Computed values

crystal & space group & case & theory & remark & result & expt. \\
\hline
AlZnMg₃ & #12 & (110) surface plane, film thickness 12.5 Å & HISS & doubtful: it includes the strain energy of another functional's geometry & surface energy 0.71 J/m2 & - \\
Pd₂FeO₆ & #162 & two-dimensional structure, 1 ML & HSE12 & - & largest spin moment on one atom 2.382 μB & - \\
ZrHfSbAs & #187 & - & DFT-PBEsol & - & density of states within about 0.4 eV of the Fermi level 0.294 states/eV per atom & - \\
double perovskite La₂MgGeO₆ & - & hafnium at the magnesium position (Hf_Mg), 1/4 substitution & MACE-MPA-0 (machine-learned potential) & - & substitution energy 0.04 eV & - \\
Pd₄Te & #114 & (001) surface plane, film thickness 8.6 Å & vdW-DF2 & - & computed band gap 0.00 eV & - \\
BSi₂As & #122 & - & PET-MAD-S 1.6 (machine-learned potential) & without LO-TO splitting & top optical phonon 733 cm-1 & - \\
3R β-CuCNS & R3m & Cd substituting for Cu, 6.25% Cd & BLYP & - & net spin moment of the cell 1 μB; largest spin moment on one atom 0.270 μB & - \\
ordered CdS₀.₆Se₀.₄ & #44 & (100) surface plane, film thickness 8.4 Å & mTASK & - & ionization energy 6.08 eV & - \\
SnLaSe & #129 & (100) surface plane, film thickness 4.2 Å & hybrid DFT (HSE06) & doubtful & electron affinity 4.35 eV & - \\
Zr3Fe & Cmcm & - & AM05 & - & density of states within about 0.4 eV of the Fermi level 1.275 states/eV per atom & - \\
Ir3Cu & P4/mmm & Rh substituting for Ir (next to 12 Ir), 8.33% Rh & DFT (r2SCAN) & - & density of states within about 0.4 eV of the Fermi level 0.823 states/eV per atom & - \\
Al₅GaCo₆ & #65 & (010) surface plane, film thickness 18.0 Å & r2SCAN+rVV10 & - & surface energy 2.64 J/m2 & - \\
BaNi4Au8 & I4/mmm & neutral B interstitial, 26-atom cell, from the pure elements & hybrid DFT (HSE06) & doubtful: it includes the strain energy of another functional's geometry & defect formation energy 0.80 eV & - \\
ReB2-type WB₂ & #194 & (101̄0) surface plane, film thickness 7.6 Å & DFT (LDA) & - & density of states within about 0.2 eV of the Fermi level 0.296 states/eV per atom & - \\
Al₂PtRu & #123 & neutral missing aluminum atom (V_Al), 32-atom cell, μi = μi(pure element) & DFT (r2SCAN) & - & defect formation energy 2.75 eV & - \\
ZrO2 & P42/nmc & - & DFT (r2SCAN) & - & lattice constant a 3.603 Å; lattice constant c 5.226 Å & a = 3.596, c = 5.177 Å (diffraction) \\
Mg₅CaAs₄ & #164 & - & DFT-PBEsol & - & hole mass (harmonic mean over directions) 0.201 m_e; shear modulus (Hill average) 30.73 GPa; Young's modulus (Hill average) 77.64 GPa; elastic constant C11 102.0 GPa; elastic constant C12 43.55 GPa & - \\
orthorhombic SiS₂ & - & magnesium at the silicon position (Mg_Si), 1/12 substitution & SevenNet-0+D3(BJ) (machine-learned potential) & - & substitution energy 0.83 eV & - \\
Ti₃Ge₂ & #127 & (100) surface plane, film thickness 6.7 Å & DFT-PBEsol & - & density of states within about 0.2 eV of the Fermi level 1.339 states/eV per atom & - \\
PtSc₆Se₂ & #189 & - & DFT (r2SCAN) & - & energy of formation -1.09 eV/atom & - \\
PdBa₂Se & #166 & (112̄0) surface plane, film thickness 9.1 Å & mBEEF & doubtful: it includes the strain energy of another functional's geometry & surface energy 0.53 J/m2 & - \\
KNdW2O8 & C2/m & neutral W vacancy (4-fold site), 24-atom cell, from the pure elements & TM & doubtful: it includes the strain energy of another functional's geometry & defect formation energy 11.99 eV & - \\
CaY3Ag4 & P4/mmm & neutral Ag-on-Y antisite (site 2 of 3), 32-atom cell & TM & - & density of states within about 0.4 eV of the Fermi level 0.736 states/eV per atom & - \\
Ba₃Si₆N₂O₁₂ & #147 & carbon at the nitrogen position (C_N), 1/4 substitution & PBE0 & doubtful & computed widest gap near the Fermi level 3.583 eV & undoped Ba3Si6N2O12 (P-3): optical gap 5.25 eV (powder, Tauc plot with exponent 1/2, diffuse reflectance) \\